Simulation summary

vdW-DF2 gives GaAlN2 [P3m1] (+1.5% biaxial strain in the (0001) plane) an orientationally averaged effective hole mass (harmonic average) of 0.625 m_0.
PBEsol predicts that a 2D form of GeS has an electron affinity χ of 3.31 eV.
EAM (force field) predicts that NiMoAl<sub>10</sub> [P312, #149] (biaxially strained by -0.5% in the (0001) plane) has a volume of 16.3 Å³ per atom.
GFN1-xTB (tight binding) gives W<sub>3</sub>MoS<sub>8</sub> [Imm2, #44] (biaxially strained by +2% in the (010) plane) a volume of 17.7 Å³ per atom.
MACE-MPA-0+D3(BJ) (machine-learned potential) predicts that In<sub>8</sub>Se<sub>7</sub>S [P3m1, #156] has a volume of 29.8 Å³ per atom.
PBE+U predicts that GeZrO<sub>4</sub> [Pc, #7] (with the lattice vectors of HfZrO<sub>4</sub>) (remark: doubtful) has an orientationally averaged effective hole mass (harmonic average) of 2.364 m_0.
PBEsol gives rock-salt TiN [Fm-3m] (+1% biaxial strain in the (110) plane) a volume of 9.5 Å³ per atom. Experiment gives unstrained TiN (Fm-3m) a volume of 9.49 Å³/atom (diffraction).
r2SCAN predicts that Ni<sub>3</sub>TeO<sub>6</sub> [R3, #146] (remark: not the ground state) has a maximum site-projected spin moment of 1.653 μB. When it is measured, the ordered moment is 1.93 μB (for Ni, 1.5 K, neutron powder diffraction).